Calculated properties

1. zincblende GaN (F4̄3m): optB88-vdW E_f -0.57 eV/atom [expt.: GaN (P63mc): formation enthalpy = -100 kJ/mol]
2. AuCu3-type YbIn₃: HSE06+D3 E_f -0.46 eV/atom
3. monoclinic B3 Cd4 O10 Y1 (Cm): vdW-DF-cx E_f -2.10 eV/atom
4. orthorhombic Al1 O3 Y1 (Pnma): LAK E_f -3.58 eV/atom [expt.: formation enthalpy = -1813.4 kJ/mol, or -3.7589 eV/atom (perovskite, 298 K)]
5. La10OSe14 (I41/acd): revPBE E_f -2.08 eV/atom
6. calcite-type FeBO₃: revPBE+D3 (remark: D3 may have made this false) E_f -1.79 eV/atom
7. delta-MoN (P6₃mc): optB88-vdW E_f -0.59 eV/atom [expt.: MoN (phase not stated): formation enthalpy = -70 kJ/mol]
8. B2 NiGa (Pm3̄m): MS2 E_f -0.37 eV/atom [expt.: formation enthalpy = -89.7 kJ/mol (give or take 0.02, by high-temperature direct synthesis calorimetry)]